Calculated properties

DFT (PBEsol) gives LaHg$_2$ (space group P6/mmm) a density of states within about 0.2 eV of the Fermi level of 0.660 states/eV per atom, a Drude plasma energy (mean over directions) of 5.053 eV, a Drude plasma energy (in the basal plane) of 4.293 eV, a Drude plasma energy (along c) of 6.304 eV, a resistivity times mean free path, ρλ (mean over directions) of 12.14 10⁻¹⁶ Ω m² and a resistivity times mean free path, ρλ (in the basal plane) of 17.15 10⁻¹⁶ Ω m².

DFT (PBE) gives MgZnSe2 (space group P3m1) (P3m1 order with 25% unlike pairs) a lattice constant a of 4.139 Å, a lattice constant c of 13.58 Å, a density of 4.083 g/cm³ and a mean distance to the nearest neighbour of 2.516 Å.

DFT (PBEsol) gives Ni$_6$Ge$_2$P (space group P-62m) (pressure: 4 GPa) a density of states within about 0.2 eV of the Fermi level of 0.220 states/eV per atom.

HSE06@PBE gives Hf$_2$S$_3$O (space group P2$_1$) (biaxial ε$_∥$ = -1.2%, (001) plane) a calculated smallest direct gap of 2.585 eV.

EAM (force field) gives γ-CuTi-type ZrAg (biaxial ε$_∥$ = -1%, (100) plane) a lowest optical phonon at the zone centre (negative if imaginary) of 115.3 cm⁻¹.

PET-OMAD-S (machine-learned potential) predicts that ZnCd2Se2Te (space group P3m1) has a volume of 28.1 Å³ per atom.

DFT (PBEsol) predicts that MnTiO3 (space group R3c) (remark: not the ground state) has a density of 4.765 g/cm³, a mean distance to the nearest neighbour of 1.911 Å, a lattice constant a of 5.148 Å, a lattice constant c of 13.74 Å and a mean distance from the Ti site to its 6 nearest neighbours of 1.995 Å. Measurements on it find a density of 4.68 g/cm³ (LiNbO3 structure (MnTiO3-II)) and a = 5.205, c = 13.699 Å (II, 298 K).

HSE03 predicts that Cs$_2$PbO$_3$ (space group Cmc2$_1$) has a calculated smallest direct gap of 2.494 eV.

DFT (PBEsol) gives MnTi2S2Se2 (space group C2/m) a formation energy of -1.15 eV per atom.

DFT (PBE) gives TiNbAl$_4$ (space group P2) a density of states within about 0.4 eV of the Fermi level of 0.838 states/eV per atom.

DFT (PBEsol) predicts that L12 Fe$_3$Ni (space group Pm-3m) has a density of states within about 0.2 eV of the Fermi level of 1.344 states/eV per atom, a spin polarisation near the Fermi level of -17.91 % and a largest spin moment on one atom of 2.296 μB.

PET-OMAD-S (machine-learned potential) gives Al$_5$P$_3$AsSb (space group R3m) an elastic Debye temperature of 392.1 K.

PBE+U gives VAlO3 (space group R3c) (spins ferromagnetic) a volume of 9.7 Å³ per atom.

DFT (PBE) predicts that ordered Ge$_{0.2}$Si$_{0.8}$ (space group R-3m) has a volume of 21.0 Å³ per atom.

r2SCAN meta-GGA predicts that LiCo$_2$ (space group P6$_3$/mmc) (in the ferromagnetic phase) has a density of states within about 0.4 eV of the Fermi level of 0.692 states/eV per atom, a spin polarisation near the Fermi level of -64.99 % and a largest spin moment on one atom of 1.834 μB.

DFT (PBE) predicts that BiNbO4 (space group Cmmm) has a volume of 14.5 Å³ per atom. In the lab, BiNbO4 (P-1) shows a volume of 13.55 Å³/atom (diffraction).

DFT (PBEsol) predicts that KLaNBr (space group R3m) (biaxial ε$_∥$ = +0.8%, (11-20) plane) has a volume of 24.9 Å³ per atom.

PET-OMAD-S (machine-learned potential) predicts that SnGe$_4$SiN$_8$ (space group R3m) has a formation energy of -0.26 eV per atom.

r2SCAN meta-GGA gives Cd5HgS6 (space group P3m1) a lattice constant a of 4.174 Å, a lattice constant c of 20.35 Å, a density of 5.164 g/cm³, a mean distance to the nearest neighbour of 2.550 Å, a shortest distance from S to its first shell of neighbours of 2.546 Å and a longest distance from S to its first shell of neighbours of 2.571 Å.

LDA+U gives BaMnF4 (space group Cmc21) (spins ferromagnetic) a magnetic moment of 0.83 μB per atom.

PBE+D3(BJ) gives CdZnP$_2$S$_6$ (space group C2) (biaxial ε$_∥$ = -2%, (001) plane) an electron effective mass of 0.30 electron masses.

DFT (PBEsol) predicts that RuNi (space group P4/mmm) has a density of states within about 0.2 eV of the Fermi level of 1.304 states/eV per atom and a mean Fermi velocity of 3.898 10⁵ m/s.

r2SCAN meta-GGA gives perovskite KNiF$_3$ (remark: not the ground state; without LO-TO splitting) a highest zone-center phonon of 444 cm⁻¹. In experiments on it, the highest zone-centre phonon is 458 cm⁻¹ (cubic perovskite, highest of three infrared-active f1u modes, infrared absorption).

PBE0 gives BaCaTi$_2$O$_6$ (space group P4/mmm) (P4/mmm chemical order, 33% hetero-pairs) (remark: doubtful: it includes the strain energy of another functional's geometry) an energy relative to the Fm-3m order of -18.77 meV/atom.

r2SCAN+D3(BJ) gives NbOCl3 (space group P42/mnm) (at 1.5 GPa) a lattice constant a of 10.57 Å, a lattice constant c of 3.780 Å, a density of 3.383 g/cm³ and a mean distance to the nearest neighbour of 2.180 Å. Experiment gives NbOCl3 (P42/mnm) at ambient pressure a density of 3.05 g/cm³. Experiment gives NbOCl3 (tetragonal, P42/mnm) at ambient pressure a = 10.87, c = 3.96 Å.

HSE06@PBE predicts that YAlO$_3$ (space group R-3c) (shear strain of +3.38% between the [0001] and [1-100] directions) has a calculated band gap of 6.71 eV.

DFT (PBEsol) predicts that HfTi3N2 (space group Amm2) (+1% biaxial strain in the (010) plane, other dimensions held) has a density of states within about 0.2 eV of the Fermi level of 0.490 states/eV per atom, an energy relative to the unstrained cell of 4.191 meV/atom and a mean in-plane stress, positive in tension of 5.234 GPa.

HSE03 gives InGa$_2$N$_3$ (space group P6$_3$mc) a calculated smallest direct gap of 1.517 eV.

DFT (PBEsol) gives a two-dimensional crystal of MgI$_2$ (uniaxially strained in-plane by +1.6%, normal to a shortest lattice vector) a lowest optical phonon at the zone centre (negative if imaginary) of 61.54 cm⁻¹.

PBEsol+SOC gives Sn$_3$Ge$_2$C (space group P3m1) (biaxial ε$_∥$ = -3.6%, (0001) plane) a density of states within about 0.2 eV of the Fermi level of 0.300 states/eV per atom.

PET-OMat-S (machine-learned potential) gives In$_6$Se$_7$ (space group P2$_1$/m) (pressure: 1 GPa) a volume of 26.3 Å³ per atom. As measured, In6Se7 (P21) at ambient pressure has a volume of 25.55 Å³/atom (diffraction).

optB86b-vdW predicts that KAlNb$_2$O$_6$ (space group P4/mmm) (same cell size and shape as KScNb$_2$O$_6$) has a density of states within about 0.2 eV of the Fermi level of 0.214 states/eV per atom.